Simulation summary

TaWMoS6 (Cm), neutral S vacancy (site 4 of 6), 27-atom cell, from the pure elements by r²SCAN (remark: doubtful: it includes the strain energy of another functional's geometry) → formation energy 3.1 eV
WSSe (R3m) by LDA → theoretical VBM–CBM gap 0.8 eV [experiment: WSSe (R3m): optical gap 1.77 eV (film, 1 layer, 295 K, micro-photoluminescence peak)]
silicon (Si) (P-1), Ga_Si center (site 1 of 4), 1-in-32 replacement by r²SCAN → theoretical maximum gap around the Fermi energy 0.361 eV, theoretical highest occupied to lowest unoccupied eigenvalue gap 0.000 eV [experiment: undoped Si (Fd-3m): band gap 1.11 eV (298 K)]
1T-tin diselenide (P-3m1), 2D slab, N = 5 layers by PBE+D3 → VBM depth below vacuum 5.8 eV
NiMg(110) surface (Pm-3m), slab thickness = 10.6 Å by PBE → workfunction 4.0 eV
Ni2GeSi (P21) by LDA → E_f -0.4 eV per atom
MgZnO2 (R-3m), F_O center, 1-in-14 replacement by SevenNet-l3i5 (machine-learned potential) → substitution energy E_sub 0.5 eV
HfVN2 (P-6m2) by SCAN → D(E) averaged from about 0.4 eV below to about 0.4 eV above EF 0.629 states/eV per atom
Co4Cu(001) surface (Immm), slab thickness = 6.1 Å by PBE → workfunction 4.0 eV
Bi4S3Se3 (Pm) by rVV10 → theoretical VBM–CBM gap 1.0 eV
Ta2NbN3 (R32) by MACE-MPA-0 (machine-learned potential) → E_f -1.1 eV per atom
GeBi2S2Te2, Se_S center (6-fold site) in a sheet, 1-in-8 replacement by revTPSS (remark: doubtful) → VBM depth below vacuum 5.2 eV
Cd4ZnSeS4 (Cm) by PW91 → volume 26 Å³ per atom
TiNi3As4 (P-3m1), Hf_Ti center, 1-in-4 replacement by PBE → D(E) averaged from about 0.4 eV below to about 0.4 eV above EF 0.502 states/eV per atom
Li6Hf2O7 (C2/c), Y_Hf center, 1-in-4 replacement by PBE → net spin magnetic moment per cell 0.936 μ_B, largest local magnetic moment (spin contribution) 0.204 μ_B
Bi2Sb2SeTe5 (Cm), neutral Vac_Sb center (next to 3 Se and 3 Te), 30-atom supercell, elemental reference states by PBE+D3(BJ) → formation energy 1.9 eV
SnSi2Ge3 (P3m1) by optB88-vdW → D(E) averaged from about 0.4 eV below to about 0.4 eV above EF 0.093 states/eV per atom
ZnCdO2(110) surface (P4/mmm), slab thickness = 6.8 Å by LDA+U → workfunction 5.0 eV
HfSiC2(11-20) surface (R3m), slab thickness = 6.6 Å by HSE06@PBE → theoretical Eg^dir 1.697 eV
lithium nickel vanadate (LiNiVO4) (Cmcm), Hg_Li center, 1-in-4 replacement by PBE → net spin magnetic moment per cell 6.998 μ_B, largest local magnetic moment (spin contribution) 1.465 μ_B
wurtzite zinc sulfide(11-20) surface (P63mc), slab thickness = 3.8 Å by HSE06@PBE → conduction band minimum below the vacuum level 3.0 eV [experiment: ZnS (phase not stated): electron affinity 3.9 eV (300 K)]
vacancy-ordered double perovskite rubidium hexachloropalladate (Fm-3m) by LDA → E_f -1.5 eV per atom
Ga5As4Sb(100) surface (Imm2), slab thickness = 8.1 Å by PBE → conduction band minimum below the vacuum level 3.9 eV
MgH2O2, 2D slab by PBE → VBM depth below vacuum 4.5 eV
GaAlAs2 (P1) by LDA → a-axis lattice constant 3.962 Å, lattice constant b 6.522 Å, lattice parameter c 10.47 Å
Cs2AuCuO2(010) surface (C2/m), slab thickness = 11.6 Å by r²SCAN → surface energy σ 0.2 J/m²
GaAl2As3(100) surface (I-4m2), slab thickness = 6.0 Å by PBE (remark: doubtful: it includes the strain energy of another functional's geometry) → surface energy σ 0.7 J/m²
LaBC (I4mm), (100) surface, 6.0 Å film by LDA+SOC → D(E) averaged from about 0.2 eV below to about 0.2 eV above EF 0.576 states/eV per atom
In2PAs(11-20) surface (R3m), slab thickness = 6.4 Å by PW91 (remark: doubtful: it includes the strain energy of another functional's geometry) → surface energy σ 0.6 J/m²
Ge5SSe2Te2 (R3m), (11-20) surface, 6.0 Å film by PBEsol → mean distance to the closest neighbouring atom 2.516 Å, height difference between the highest and lowest nuclei in the film 4.085 Å, shortest interatomic distance 2.217 Å
AuInSn (R-3m), (0001) surface, 22.9 Å film by PBE+D3(BJ) (remark: doubtful: it includes the strain energy of another functional's geometry) → surface energy σ 0.7 J/m²
platinum (Pt), (110) surface plane, slab thickness = 5.6 Å by LDA → workfunction 5.8 eV [experiment: work function 5.4 eV ((110) face)]